| formula | symmetry | system | lab value | functional | result |
|---|---|---|---|---|---|
| C10H15N3O8 | P1 | - | - | DD-RSH-CAM | calculated minimum direct band gap 8.178 eV |
| I2PbSeSr4 | #10 | - | - | HSE12s | calculated minimum direct band gap 0.237 eV |
| Cd3Mg2O6Zn | #10 | - | - | HSE06@PBE | calculated minimum direct band gap 2.074 eV |
| ordered Sc0.6In0.2Al0.2N | #160 | at 6 GPa | - | HSEsol | calculated minimum direct band gap 2.749 eV |
| HfOBr2 | R3m | at 0.5 GPa | - | HSE06+D3 | calculated minimum direct band gap 3.478 eV |
| Rb3SbF6 | R3 | - | - | LDA | calculated minimum direct band gap 4.258 eV |
| CoO6Sr2V | #225 | - | - | HSE12 | calculated minimum direct band gap 3.155 eV |
| ScTaN2O | P4mm | - | - | HSE06 | calculated minimum direct band gap 2.712 eV |
| gamma-TeO2 | P212121 | +2.25% shear strain between [010] and [100] | unstrained TeO2 (alpha-TeO2 (paratellurite), P41212): smallest direct gap = 3.79 eV (powder, diffuse reflectance spectroscopy) | optB88-vdW | calculated minimum direct band gap 3.335 eV |
| CaAu2GeS2Se2 | C2 | +2.4% biaxial strain in the (100) plane, other dimensions held | - | HSE06+D3 | calculated minimum direct band gap 2.233 eV; hole effective mass mh* harmonically averaged over directions 0.632 mₑ; strain-induced change in total energy 5.776 meV atom⁻¹; ⟨σ∥⟩ (tension positive) 1.593 GPa |
| C3H9ClSi | #11 | - | - | vdW-DF3-opt1 | calculated minimum direct band gap 5.691 eV |
| C6H14N2Te10 | P-1 | -2.4% uniaxial strain along [100], other dimensions held | - | HISS+SOC | calculated minimum direct band gap 1.707 eV |